According to GGA-PBEsol, monoclinic ScGaGeTe [P2_1/m] (2/2 superlattice) has a cell volume per atom of 23 A^3/atom.
According to rev-vdW-DF2, monoclinic Mo3WTe4Se4 [Pm] has a cell volume per atom of 23 A^3/atom.
At the GGA-PBEsol level, tetragonal CsRbCd2Sb2 [P4mm] shows a Debye temperature from elastic constants of 139.7 K.
According to r²SCAN, hexagonal CaAg2 [P6/mmm] has a density of states N(E) averaged over approximately EF ± 0.4 eV of 0.382 states/eV per atom.
At the GGA-PBEsol level, hexagonal Ir4GaSn2Pb [P-6m2] (2/2 superlattice) shows a formation enthalpy of -0.1 eV per atom.
At the rVV10 level, a sheet of PbSnSe2 (remark: doubtful) shows a valence band maximum below the vacuum level of 5.7 eV.
At the GGA-PBEsol level, IrIn2Sn2 [Aea2] (1 + 1 superlattice) shows a mean In–neighbor distance (9 nearest neighbors) of 3.111 Å.
At the PET-OMat-S (machine-learned potential) level, TaWRu4In2 [R-3m] (1 + 1 superlattice) shows a shear modulus (VRH average) of 74.84 GPa, an E_Hill of 201.8 GPa, a νH of 0.348, a longitudinal wave velocity of the polycrystalline aggregate of 4.976 km/s, a shear sound speed (polycrystalline) of 2.402 km/s and a Debye temperature from elastic constants of 319.1 K.
According to PBEsol+D3, trigonal SnSeS [P3m1] (2/2 superlattice) (remark: doubtful: it relaxed to a cell whose proportions differ from the given one's by over 8%) has a cell volume per atom of 23 A^3/atom.
At the GGA-PBEsol level, rhombohedral perovskite LaCuO3 shows a formation enthalpy of -2.1 eV per atom.
At the PBEsol+DMFT level, tetragonal TaTiW2 [P4/mmm] (1/1 superlattice) shows a max. long-lived d moment (PM state) of 0.140 Bohr magnetons, a largest unscreened (instantaneous) d-shell local moment of 1.589 Bohr magnetons and a mass enhancement m*/m of 1.048.
According to GGA-PBEsol, orthorhombic Nb3Si [Pmmn] has a cell volume per atom of 16 A^3/atom. Experimentally, Nb3Si (Pm-3m) has a volume of 18.79 Å³/atom (diffraction).